DFT results

HSE06 predicts that a sheet of Zr2Se3S (Cm) (2 layers) has a calculated minimum direct band gap of 1.075 eV.
PBE+D3(BJ) gives laitakarite (Bi₄Se₃) a unit-cell parameter a of 4.280 angstrom and a c-axis length of 39.40 angstrom. When it is measured, a = 4.27, c = 40 Å (hexagonal axes, R-3m, single crystal, X-ray diffraction).
PET-OMAD-S (machine-learned potential) predicts that the scandium vanadium boride ScVB₂ (Pmn2₁) has a bulk elastic modulus of 176 GPa.
PET-OMat-S (machine-learned potential) gives a substitutional Ga impurity at the Si site (Ga_Si) (site 4 of 8) in ordered W₀.₅Mo₀.₅Si₂ (P2) (1 in 24) an energy of substitution of 0.3 eV.
LDA predicts that a substitutional Cl impurity at the S site (Cl_S) (site 2 of 2) in ordered InTe₀.₂₅Se₀.₂₅S₀.₅ (P3m1) (1 in 8) (remark: doubtful) has a total spin magnetic moment of the cell of 0.000 μ_B and a maximum spin magnetic moment on a single atom of 0.000 μ_B.
HSE06@PBE predicts that normal spinel Mg₂SnO₄ has a calculated band gap Eg of 3.7 eV.
LDA predicts that Fe (Im-3m) has a V/N of 10 Å3/atom. As measured, it has a volume of 11.64 Å³/atom (10 K, diffraction).
PET-MAD-S 1.6 (machine-learned potential) gives Ag₃Br₂I(110) surface (I4/mmm) (8.7 Å film) a surface energy per unit area of 0.2 J/m2.
PET-OMat-S (machine-learned potential) gives the zirconium cobalt hydride ZrCoH₃ (Cmcm) a formation enthalpy of -0.4 eV per atom.
PBEsol gives Cd3SSeTe (P3m1) a calculated band gap Eg of 0.0 eV.
PBEsol predicts that a substitutional Mn impurity at the Ga site (Mn_Ga) (site 2 of 3) in ordered In₀.₂₅Ga₀.₇₅N (P3m1) (8.33% Mn) has a unit-cell parameter a of 3.269 angstrom, a c-axis length of 10.69 angstrom, an average nearest-neighbor distance at the 4-coordinate dopant site of 1.974 angstrom and a relative change in volume per atom of 0.150 %.
r2SCAN predicts that In2Al5Ga3Sb10 (Pm) (remark: doubtful: it includes the strain energy of another functional's geometry) has a formation enthalpy of -0.2 eV per atom.